Simulation summary

## TaNi4P2 (001) [P4_2/mnm, No. 136], 5.2 Å film
HSE06 results
remark: doubtful: it includes the strain energy of another functional's geometry
surface energy σ: 2.1 J/m2

## FePdP (100) [P4/nmm, No. 129], 5.4 Å film
PBEsol results
density of states within about 0.2 eV of the Fermi energy: 0.928 states/eV per atom
spin polarisation near the Fermi level: -34.87 %
highest spin moment of any atom: 1.818 μ_B

## hexagonal CdTe
SCAN+rVV10 results
calculated largest energy gap near the Fermi level: 0.938 eV
calculated HOMO-LUMO gap: 0.938 eV
experiment: CdTe (P63mc): band gap = 1.47 eV (film, UV-Vis absorption)

## Cs2AgCuO4 (010) [Amm2, No. 38], 10.4 Å film
HISS results
IP: 5.4 eV

## CoNi2 [Immm], (001) surface, 14.7 Å film
LDA results
work function φ: 5.0 eV

## ZrNb2Mo (110) [P4/mmm, No. 123], 6.8 Å film
HSE03 results
remark: doubtful: it includes the strain energy of another functional's geometry
surface energy σ: 2.2 J/m2

## MgZrPtAg [F-43m, No. 216], Ta-on-Zr substitution (Ta(Zr)), 1 in 8
PET-OMat-S (machine-learned potential) results
substitutional energy: 1.3 eV

## La4Ni3O8 [Fmmm, No. 69], P-on-O substitution (P(O)) (site 1 of 3), 1 in 16
PBEsol results
remark: doubtful: the cells may be in different spin or electronic states, so their differences needn't come from the stated change
M_tot per cell: 1.607 μ_B

## ZrTiSiGe [Pm]
LDA results
density of states within about 0.2 eV of the Fermi energy: 0.370 states/eV per atom

## Sc3RhGaAl2Ge2 [Amm2, No. 38]
PBEsol results
density of states within about 0.4 eV of the Fermi energy: 0.349 states/eV per atom
Voigt–Reuss–Hill shear modulus: 78.52 GPa
Young's modulus (Voigt–Reuss–Hill average): 191.2 GPa
polycrystalline Poisson's ratio ν (Hill average): 0.218
speed of sound (longitudinal, polycrystalline): 6.283 km/s
S-wave velocity of the polycrystalline material: 3.775 km/s

## Hf7TiIr4 [Cm], close pair
r2SCAN results
shortest Ti–Ti distance: 2.999 Å

## RbCl2 [I4/mmm], (100) surface, 9.0 Å film
r2SCAN results
IP: 6.3 eV

## ZrTiGe2O8 [Cmm2]
HSE06 results
calculated bandgap: 3.6 eV

## V3Zn2N (001) [P4_132, No. 213], 9.7 Å film
PET-OMAD-S (machine-learned potential) results
surface energy σ: 2.7 J/m2

## TiPt4Se8Te2 [P3m1, No. 156], neutral vacant Pt site (Va(Pt)) (site 1 of 4), 45-atom cell
rVV10 results
mean radial shift ⟨Δr⟩ of the defect's first neighbours (negative if inward): -0.004 Å
maximum atomic displacement in the host lattice: 0.175 Å

## HfSHBr [R3m, No. 160]
HSE06+D3 results
calculated bandgap: 3.1 eV

## In2TiF6 (010) [C2/m, No. 12], 7.5 Å film
r2SCAN results
surface energy σ: 0.1 J/m2

## FePt4Zn (101) [P4/mmm, No. 123], 10.6 Å film
r2SCAN results
density of states within about 0.2 eV of the Fermi energy: 0.576 states/eV per atom
spin polarisation near the Fermi level: -22.23 %
highest spin moment of any atom: 3.380 μ_B

## Ga8TeSe7 [P1], P substituting for Se (site 3 of 7), 1 in 14
LDA results
calculated largest energy gap near the Fermi level: 0.317 eV
calculated HOMO-LUMO gap: 0.000 eV

## LaY5As6 (010) [C2/m, No. 12], 6.2 Å film
HSE06 results
remark: doubtful: it includes the strain energy of another functional's geometry
surface energy σ: 1.6 J/m2

## Rb2NiAs2 [C2/c, No. 15], Co-on-Ni substitution (Co(Ni)), 1 in 6
HSE12 results
calculated largest energy gap near the Fermi level: 1.449 eV
calculated HOMO-LUMO gap: 1.449 eV
M_tot per cell: 1 μ_B
highest spin moment of any atom: 1.462 μ_B

## CoNi2Sn4 (110) [C2/m, No. 12], 7.6 Å film
r2SCAN+rVV10 results
remark: doubtful: it includes the strain energy of another functional's geometry
surface energy σ: 1.5 J/m2

## alpha-WP2, vanadium-on-W substitution, 1 in 12
r2SCAN+SOC results
density of states within about 0.4 eV of the Fermi energy: 0.323 states/eV per atom

## KLaGeSe4 [P2_1, No. 4], Br-on-Se substitution (Br(Se)) (site 4 of 4), 1 in 16
LDA results
remark: doubtful: it includes the strain energy of another functional's geometry
substitutional energy: 0.0 eV